DFT results

formula & space group & system & experiment & method & volume [Å³ per atom] \\
\hline
Ag7Al & Fm-3m & - & - & PET-OMAD-S (machine-learned potential) & 16.4 \\
GeSb6S10 & R-3m & biaxially strained by +3% in the (0001) plane & - & r²SCAN+rVV10 & 24.4 \\
TiRuAl5 & P4/mmm & - & - & rMS-RPBEl & 16.3 \\
In2PbZnCl6 & R-3 & - & - & r2SCAN & 28.3 \\
Pb2SeS & P4/mmm & biaxially strained by -1.5% in the (001) plane & - & TPSS & 27.3 \\
C4H10N2O2 & Pnma & +1.6% biaxial strain in the (100) plane & unstrained C4H10N2O2 (Pnma): volume = 10.03 Å³/atom (293 K, diffraction) & rVV10 & 9.6 \\
HgInAs & C2/m & -1.2% uniaxial strain parallel to [001] & - & MACE-MPA-0 (machine-learned potential) & 25.7 \\
NbZnCd2In3 & C2/m & - & - & HSE06 & 22.0 \\
antiferrodistortive SrTiO3 & - & biaxially strained by +0.75% in the (110) plane & unstrained SrTiO3 (I4/mcm): volume = 11.84 Å³/atom (diffraction) & r2SCAN & 12.1 \\
HgAl2Po4 & I-4 & +2% biaxial strain in the (001) plane & - & r2SCAN & 36.4 \\
SrBrCl & Cmmm & - & - & PET-MAD-S 1.6 (machine-learned potential) & 36.3 \\
Ca2Ag2GaSn3 & Cm & at p = 0.5 GPa & - & HSE06 & 23.8 \\
Hf2Co3Ni4 & C2/m & biaxially strained by -2.4% in the (010) plane & - & SevenNet-l3i5 (machine-learned potential) & 12.5 \\
YPd5Al4 & P4/mmm & -0.75% uniaxial strain parallel to [100] & - & MACE-MPA-0 (machine-learned potential) & 15.7 \\
MgAuSb & P6_3mc & - & - & PBEsol & 22.3 \\
CuTe5 & Cmmm & - & - & PET-OMat-S (machine-learned potential) & 33.0 \\